We ran DFT-r2SCAN on the (10-10) surface of KScMo2O8 [P-3m1] (ending in O (out of MoO2) over MoO (out of MoO2) and 2 O) and found that its surface energy per unit area is 0.58 J m-2.

We ran DFT-r2SCAN on BaCuSi4O10 [P4/ncc] and found that its cell volume per atom is 14.1 A^3/atom. In the lab, it shows a volume of 13.96 Å³/atom (diffraction).

We ran r2SCAN+rVV10 with HSE06 band edges on ordered Cd0.5Zn0.5Te [#122] and found that its p-type doping limit above the VBM is -0.47 eV and its n-type pinning energy below the conduction band minimum is 0.08 eV.

When a (111) slab of Sm3Tl5 [#63] (outermost layer Tl, subsurface Tl and Sm) is calculated with DFT-r2SCAN, the vacuum work function is 3.86 eV.

When BaMg2Sb2 [#164] is calculated with r2SCAN+rVV10, the cell volume per atom is 32.1 A^3/atom. When it is measured, the volume is 31.92 Å³/atom (diffraction).

When hydrogen at an interstitial site (H_i) in YCuSe2 [#12] (under the most favorable growth conditions for the defect) is calculated with r2SCAN with HSE06 band edges, the defect formation energy ΔH_D,q (q = +1, E_F = E_V) is 1.06 eV, the defect formation energy ΔH_D,q (q = 0, E_F = E_V) is 2.10 eV and the defect formation energy ΔH_D,q (q = -1, E_F = E_V) is 2.85 eV.

We ran DFT-r2SCAN on a neutral Ag vacancy in AgAu9In2 [P4/mmm] (Ag-rich) and found that its E_form is 0.63 eV.

We ran r2SCAN with HSE06 band edges on a strontium interstitial (Sr_i) in Sr3B2S6 [#15] (under the most favorable growth conditions for the defect) (remark: further charges may be stable) and found that its energy of defect formation with the Fermi level at the gap centre is 3.66 eV.